SnCSi6 (space group R3m) (+1.5% biaxial strain in the (0001) plane) was studied in PW91, where its theoretical band gap equals 0.00 eV.
NiAs-type PtPb (+1% biaxial strain in (10-10), no Poisson relaxation) was studied in DFT (PBEsol), where its theoretical band gap equals 0.00 eV.
ordered GeS0.5Se0.5 (space group Pmn21) was studied in HSE06 hybrid DFT, where its theoretical band gap equals 1.51 eV. Experimentally, GeS0.5Se0.5 (alloy, Pnma) has a band gap of 1.28 eV (optical absorption).
Within HSE06@PBE, In4GaAlN6 (space group Cm) (-1% uniaxial strain along [001]) is found to have a theoretical band gap of 1.40 eV.
Within HSE06@PBE, YBiSbO4Br (space group I4/mmm) (+1.5% biaxial strain in (001), no Poisson relaxation) is found to have a theoretical band gap of 1.73 eV.
Within DFT (PBE), ordered Hf0.2Ti0.8Se2 (space group P-3m1) (+1.5% (0001) biaxial strain) is found to have a theoretical band gap of 0.00 eV.
ordered Sn0.75Si0.25Se2 (space group P-3m1) (-2.25% (0001) biaxial strain) was studied in HSE06@PBE (remark: doubtful: the step to a band edge, which was taken from another method's bands, may not hold here), where its theoretical band gap equals 0.75 eV.
Within GW (G₀W₀@PBE), ScGaO3 (space group R3c) (-3% axial strain in the [0001] direction) is found to have a theoretical band gap of 5.66 eV.
HfZrTi2O8 (space group Cm) (+1.12% shear strain between [010] and [100]) was studied in r2SCAN meta-GGA, where its theoretical band gap equals 3.29 eV.
ordered W0.25Mo0.75SSe (space group Pm) (-2% (001) biaxial strain) was studied in rev-vdW-DF2, where its theoretical band gap equals 0.86 eV.
Within DFT-LDA, BP (space group R3m) is found to have a theoretical band gap of 0.71 eV. Measurements on BP (F-43m) find a band gap of 2.1 eV.
ordered Ge0.8125Si0.1875 (space group Cm) was studied in DFT (PBE), where its theoretical band gap equals 0.00 eV.
NbWO5 (space group Amm2) was studied in DFT (PBEsol), where its theoretical band gap equals 0.00 eV.
Within DFT (PBE), TaW5N6 (space group P3m1) is found to have a theoretical band gap of 0.00 eV.
ZrSnS4 (space group P2/m) (-1% axial strain in the [001] direction) was studied in r2SCAN+rVV10 (remark: doubtful: so small a gap may close between the k-points), where its theoretical band gap equals 0.09 eV.
KBr (space group Fm-3m) (lattice parameters set to KCl values) was studied in GW (G₀W₀@PBE), where its theoretical band gap equals 7.51 eV. Measurements on unstrained KBr (NaCl structure, Fm-3m) find a band gap of 7.5 eV (approximate value).
Within HSE06 hybrid DFT, a sheet of CuBr is found to have a theoretical band gap of 3.21 eV.
Within DFT-LDA, VAsBr (space group P3m1) (+2% axial strain in the [1-100] direction) is found to have a theoretical band gap of 0.00 eV.
Within PBEsol+U, ordered Mg0.25Zn0.75O (space group I-42m) (+3% biaxial strain in (100), no Poisson relaxation) is found to have a theoretical band gap of 1.61 eV. Measurements on Mg0.25Zn0.75O (alloy, wurtzite, P63mc) find a band gap of 3.8 eV (film, 300 K, optical absorption).
Within GW (G₀W₀@PBE), rutile TiO2 is found to have a theoretical band gap of 3.09 eV. Experimentally, TiO2 (P42/mnm) has a band gap of 3.0 eV (rutile).
hexagonal diamond Si was studied in revPBE+SOC, where its theoretical band gap equals 0.48 eV. In the lab, Si (P63/mmc) shows a band gap of 1.2 eV (4-layer polytype, optical transmission).
ordered Mg0.75Zn0.25SiP2 (space group P1) was studied in PBE0, where its theoretical band gap equals 3.12 eV.
ScCu2GaO4 (space group P-3m1) was studied in HSE06 hybrid DFT, where its theoretical band gap equals 2.54 eV.
FeCr2S4 (space group Fd-3m) was studied in HSE06 hybrid DFT (remark: doubtful: the run may have ended in a false, metastable or unconverged electronic or spin state), where its theoretical band gap equals 0.00 eV.